Computed values

r²SCAN-L gives InPd3 (No. 71) a density of states within about 0.4 eV of the Fermi level of 0.528 states/eV per atom.
SevenNet-0 (machine-learned potential) predicts that Ni4PdW (No. 216) has a longitudinal speed of sound in a polycrystal of 5.134 km/s, a transverse speed of sound in a polycrystal of 2.535 km/s and an elastic Debye temperature of 369.8 K.
HSE06+D3(BJ) gives N4IBr3Cl4 (No. 2) a volume of 29 Å³/atom.
DFT (PBEsol) gives Cd3Be3SeTe5 (No. 156) (remark: doubtful) a mean electronic relative permittivity of 8.075 and a long-wavelength refractive index (mean over directions) of 2.842.
hybrid DFT (HSE06) predicts that V3Hf3C2N4 (No. 156) has a density of states within about 0.4 eV of the Fermi level of 0.332 states/eV per atom.
optB88-vdW gives BaAgGa3 (I4mm) a density of states within about 0.2 eV of the Fermi level of 0.433 states/eV per atom.
DFT (r2SCAN) predicts that TaRu3AlZn (I4/mmm) has an energy of formation of -0.5 eV/atom.
DFT (PBEsol) gives Zn2CdMg2O5 (No. 119) a hole mass (harmonic mean over directions) of 0.826 m_e, a shear modulus (Hill average) of 35.24 GPa, a Young's modulus (Hill average) of 96.68 GPa, an elastic constant C11 of 194.4 GPa and an elastic constant C12 of 70.20 GPa.
r²SCAN+D4 predicts that Zn3Cd2S2Te3 (No. 160) ((0001) in-plane biaxial strain of +2.4%) has an energy relative to the unstrained cell of 9.191 meV/atom and a mean in-plane stress, positive in tension of 2.208 GPa.
hybrid DFT (HSE06) predicts that ScRh5 (Cmmm) has a computed band gap of 0.0 eV.
DFT (PBEsol) gives RbNaBr2 (P4/nmm) (remark: doubtful: the cell is unstable against strain in DFT) an elastic constant C11 of -118.7 GPa, an elastic constant C12 of 151.7 GPa, an elastic constant C13 of 4.95 GPa, an elastic constant C33 of 22.01 GPa and an elastic constant C44 of 2.23 GPa.
HSE06+D3(BJ) gives 1T-NbSe2 (uniaxial strain ∥ [1-100]: -0.75%) a volume of 20 Å³/atom. Measurements on unstrained NbSe2 (P-6m2) find a volume of 22.24 Å³/atom (diffraction).